formula  symmetry  case  functional  result  measured
barium magnesium fluoride  Cmc2_1  -  PBEsol  softest optical mode frequency at q = 0 (negative if unstable) 49.20 1/cm; average high-frequency dielectric constant 2.343; n_avg (long-wavelength limit, mean over directions) 1.531  refractive index 1.4674 (single crystal, greatest principal value)
Mg2 S2 Sc2 Se3  P-3m1  fixed Mg2Ga2S2Se3 cell  PET-OMat-S+D3(BJ) (machine-learned potential)  softest optical mode frequency at q = 0 (negative if unstable) -47.24 1/cm  -
Cl6 N1 S2 Sb1  Immm  -  HSE06+D3  softest optical mode frequency at q = 0 (negative if unstable) 12.29 1/cm  -
SrCu2Ga  C2/m  -  HISS  softest optical mode frequency at q = 0 (negative if unstable) 67.99 1/cm  -
Al1 Ga3 In2 P6  P1  -  PBEsol  softest optical mode frequency at q = 0 (negative if unstable) 64.44 1/cm; average high-frequency dielectric constant 10.46; n_avg (long-wavelength limit, mean over directions) 3.234  -
galena (lead sulfide)  -  uniaxial [110] strain of +3%, laterally clamped  rVV10  softest optical mode frequency at q = 0 (negative if unstable) -33.66 1/cm  -
Co1 Pt7  I4/mmm  -  EAM (force field)  softest optical mode frequency at q = 0 (negative if unstable) 76.54 1/cm  -
As5 Ga2 In3  R3m  (0001)-plane biaxial strain: +3%  r²SCAN  softest optical mode frequency at q = 0 (negative if unstable) 35.22 1/cm  -
Cu1 La1 Sb1  P-6m2  fixed LaPtSb cell  PET-MAD-S 1.6 (machine-learned potential)  softest optical mode frequency at q = 0 (negative if unstable) 56.69 1/cm  -
Br1 Cs2 F5 K1 Mo1  I4mm  (001)-plane biaxial strain: -1.5%  HSE06  softest optical mode frequency at q = 0 (negative if unstable) 52.26 1/cm  -
Z-phase TaCrN  P4/nmm  +0.75% biaxial strain in the (001) plane  PBEsol  softest optical mode frequency at q = 0 (negative if unstable) 106.2 1/cm  -
BS  Fmm2  on the lattice of BSe  r2SCAN+D3(BJ)  softest optical mode frequency at q = 0 (negative if unstable) 189.7 1/cm  -
Ga2 Ni2 Si1  P-3m1  -  LDA  softest optical mode frequency at q = 0 (negative if unstable) 143.9 1/cm  -
r-boron nitride  -  (0001)-plane biaxial strain: -1%  rev-vdW-DF2  softest optical mode frequency at q = 0 (negative if unstable) 737.3 1/cm  -
Cl6 Hg2 Mg1  C2/m  -  rVV10  softest optical mode frequency at q = 0 (negative if unstable) 21.67 1/cm  -
K3 Nb1 S4  I-43m  fixed Tl3NbS4 cell  PBEsol  softest optical mode frequency at q = 0 (negative if unstable) 60.53 1/cm; average high-frequency dielectric constant 4.255; n_avg (long-wavelength limit, mean over directions) 2.063; signed birefringence (n_ε − n_ω) 0.000  -
LuScB2O6  R-3  -  PBEsol  softest optical mode frequency at q = 0 (negative if unstable) 123.0 1/cm; average high-frequency dielectric constant 3.724; n_avg (long-wavelength limit, mean over directions) 1.930; signed birefringence (n_ε − n_ω) -0.096  -
Fr2CaH4  I4/mmm  -  SOGGA  softest optical mode frequency at q = 0 (negative if unstable) 40.17 1/cm; average high-frequency dielectric constant 3.875; n_avg (long-wavelength limit, mean over directions) 1.968; signed birefringence (n_ε − n_ω) -0.026  -
cobalt carbodiimide  P6_3/mmc  -  MACE-MPA-0 (machine-learned potential)  softest optical mode frequency at q = 0 (negative if unstable) 60.53 1/cm  -
cubic diamond (carbon)  -  uniaxially strained by -1% along [110]  PBEsol  softest optical mode frequency at q = 0 (negative if unstable) 1310 1/cm; average lattice thermal conductivity at 300 K 2449 W m-1 K-1; average κ_L at 300 K (isotopically pure) 3359 W m-1 K-1  unstrained C (Fd-3m): thermal conductivity 2400 W/(m K) (single crystal, 295 K)
Hf1 Mg1 Pt1 Zn1  F-43m  P = 15 GPa  SevenNet-l3i5 (machine-learned potential)  softest optical mode frequency at q = 0 (negative if unstable) 88.92 1/cm  -
Cu1 Pt2 Ti1  I4/mmm  -  PET-OMAD-S (machine-learned potential)  softest optical mode frequency at q = 0 (negative if unstable) 106.6 1/cm  -
Y3Zn2  Cmmm  -  PBEsol  softest optical mode frequency at q = 0 (negative if unstable) 83.15 1/cm  -
Cd1 Pb3 S3 Se1  R3m  -  PBEsol  softest optical mode frequency at q = 0 (negative if unstable) 41.09 1/cm  -